At the LDA level, NbWSe5 [P21/m] shows an electronic DOS in a window of about ±0.4 eV centered on the Fermi energy of 0.215 states/eV per atom. According to OFR2, Ag3TeSe4 [Cmmm] (remark: doubtful) has an electronic DOS in a window of about ±0.4 eV centered on the Fermi energy of 0.467 states/eV per atom. According to r2SCAN, HfCoGe [Pnma] (remark: doubtful: the average over energy may be far from the value at the Fermi level itself, and can even change the other way) has an electronic DOS in a window of about ±0.4 eV centered on the Fermi energy of 0.655 states/eV per atom. At the r2SCAN level, Hf3TiC2S2 [P-6m2] shows an electronic DOS in a window of about ±0.4 eV centered on the Fermi energy of 0.231 states/eV per atom and an energy relative to the P3m1 ordering of 2.965 meV per atom. According to LDA, Ta2Sn3Te10 [P-3m1] (+2% biaxial strain in the (0001) plane) has an electronic DOS in a window of about ±0.4 eV centered on the Fermi energy of 0.596 states/eV per atom. At the PBEsol level, RuPtAl2 [Cmcm] shows an electronic DOS in a window of about ±0.4 eV centered on the Fermi energy of 0.323 states/eV per atom and a ΔE relative to the P4/mmm ordered structure (67% unlike pairs) of 37.69 meV per atom. According to r2SCAN, FeCo2Pt5 [Amm2] has an electronic DOS in a window of about ±0.4 eV centered on the Fermi energy of 0.710 states/eV per atom, a spin polarisation near the Fermi level of -42.70 %, a maximum spin magnetic moment on a single atom of 3.467 μB and an energy relative to the Cmmm ordering of -10.80 meV per atom. According to optB86b-vdW, Ni7Zn3 [C2/m] (FM spin arrangement) has an electronic DOS in a window of about ±0.4 eV centered on the Fermi energy of 1.068 states/eV per atom, a spin polarisation near the Fermi level of -23.57 % and a maximum spin magnetic moment on a single atom of 0.300 μB. According to PBEsol, SrPtGa [P213] has an electronic DOS in a window of about ±0.4 eV centered on the Fermi energy of 0.494 states/eV per atom. At the r2SCAN level, MgAg2TeSe4 [Imma] (Imma ordered phase, 46% dissimilar pairs) shows an electronic DOS in a window of about ±0.4 eV centered on the Fermi energy of 0.281 states/eV per atom. According to rMS-RPBEl, NbMoO5 [Pmma] (cell parameters taken from IrMoO5) has an electronic DOS in a window of about ±0.4 eV centered on the Fermi energy of 0.265 states/eV per atom. According to HISS, Fe4CoNi15 [P4/mmm] (under uniaxial strain of -2% in the [110] direction) has an electronic DOS in a window of about ±0.4 eV centered on the Fermi energy of 0.181 states/eV per atom, a spin polarisation near the Fermi level of 3.01 % and a maximum spin magnetic moment on a single atom of 3.586 μB. According to BEEF-vdW, Ga2SbAs [P-6m2] has an electronic DOS in a window of about ±0.4 eV centered on the Fermi energy of 0.468 states/eV per atom. According to PBEsol, ScRhCoSi2 [I-4m2] (remark: doubtful: it relaxed to a cell whose proportions differ from the given one's by over 8%) has an electronic DOS in a window of about ±0.4 eV centered on the Fermi energy of 0.495 states/eV per atom. According to PBEsol+SOC, Fe2Ga2O5 [P-3m1] (FM spin arrangement) has an electronic DOS in a window of about ±0.4 eV centered on the Fermi energy of 0.415 states/eV per atom, a maximum spin magnetic moment on a single atom of 3.651 μB and a maximum absolute local orbital moment of 0.055 μB. At the r2SCAN level, CuRuAl2 [P4/mmm] shows an electronic DOS in a window of about ±0.4 eV centered on the Fermi energy of 0.417 states/eV per atom. According to r2SCAN-L, Ta2MoWS8 [Pmm2] has an electronic DOS in a window of about ±0.4 eV centered on the Fermi energy of 0.446 states/eV per atom. At the HSE06 level, YRu3AlSn [P63/mmc] (under biaxial strain of +1.2% in the (0001) plane) shows an electronic DOS in a window of about ±0.4 eV centered on the Fermi energy of 0.628 states/eV per atom. According to vdW-DF-cx, niobium diselenide [P63/mmc] has an electronic DOS in a window of about ±0.4 eV centered on the Fermi energy of 0.629 states/eV per atom. At the HISS level, Ti3TaC3 [Cmcm] shows an electronic DOS in a window of about ±0.4 eV centered on the Fermi energy of 0.263 states/eV per atom. At the PBEsol level, C14 TaCo2 (under biaxial strain of +1% in the (0001) plane) shows an electronic DOS in a window of about ±0.4 eV centered on the Fermi energy of 1.448 states/eV per atom, an E(ε) − E(0) of 3.952 meV per atom and an average in-plane stress (σ_xx + σ_yy)/2 (tensile > 0) of 5.076 GPa. According to TM, Fe7Pd9 [I4/mmm] (remark: not the ground state) has an electronic DOS in a window of about ±0.4 eV centered on the Fermi energy of 0.947 states/eV per atom, a spin polarisation near the Fermi level of -6.56 % and a maximum spin magnetic moment on a single atom of 2.962 μB. According to mBEEF, PdCrSe4 [P2/m] (AFM stacking of FM (010) layers) has an electronic DOS in a window of about ±0.4 eV centered on the Fermi energy of 0.400 states/eV per atom and a maximum spin magnetic moment on a single atom of 2.951 μB. According to r2SCAN, Re3TiS4Te4 [R3m] has an electronic DOS in a window of about ±0.4 eV centered on the Fermi energy of 0.448 states/eV per atom. At the PBEsol level, NiAs-type vanadium monosulfide shows an electronic DOS in a window of about ±0.4 eV centered on the Fermi energy of 0.748 states/eV per atom and a maximum zone-centre phonon frequency ω_max of the modelled cell of 427.8 cm^-1. According to r2SCAN, Mg2Y2Rh4SnSi3 [P1] has an electronic DOS in a window of about ±0.4 eV centered on the Fermi energy of 0.422 states/eV per atom. At the r2SCAN+rVV10 level, Nb3VCr2Co2 [Pmm2] shows an electronic DOS in a window of about ±0.4 eV centered on the Fermi energy of 0.872 states/eV per atom and an energy relative to the I4mm ordering of -17.12 meV per atom. At the HSE06 level, Cr3Te2Se2 [C2/m] (non-spin-polarized) shows an electronic DOS in a window of about ±0.4 eV centered on the Fermi energy of 0.471 states/eV per atom. In experiments on FePd3 (ordered AuCu3 type, Pm-3m), the ordered moment is 2.73 μB (for Fe). According to LDA, L12 FePd3 (AFM stacking of FM (110) layers) has an electronic DOS in a window of about ±0.4 eV centered on the Fermi energy of 1.090 states/eV per atom and a maximum spin magnetic moment on a single atom of 3.230 μB. According to r2SCAN, Ta2WCo9 [R3m] (+1.5% biaxial strain in (10-10), no Poisson relaxation) has an electronic DOS in a window of about ±0.4 eV centered on the Fermi energy of 0.863 states/eV per atom, an E(ε) − E(0) of 10.15 meV per atom and an average in-plane stress (σ_xx + σ_yy)/2 (tensile > 0) of 9.301 GPa. At the TM level, Ti3Ru4Pt2Al3 [P-3m1] (remark: doubtful: the average over energy may be far from the value at the Fermi level itself, and can even change the other way) shows an electronic DOS in a window of about ±0.4 eV centered on the Fermi energy of 0.444 states/eV per atom. According to PBEsol, PdPtBi2O8 [P2/m] (+1% biaxial strain in the (100) plane) has an electronic DOS in a window of about ±0.4 eV centered on the Fermi energy of 0.412 states/eV per atom, an E(ε) − E(0) of 1.457 meV per atom and an average in-plane stress (σ_xx + σ_yy)/2 (tensile > 0) of 1.820 GPa.